DFT results

According to DFT-PBE, BiIn (P4/nmm, No. 129) (-1.2% uniaxial deformation along [001]) has a mean atomic volume of 31 Å3/atom. As measured, unstrained BiIn (P4/nmm) has a volume of 29.88 Å³/atom (diffraction).
According to DFT-PBE, Ti2LaNaSe6 (Amm2, No. 38) has a mean atomic volume of 26 Å3/atom.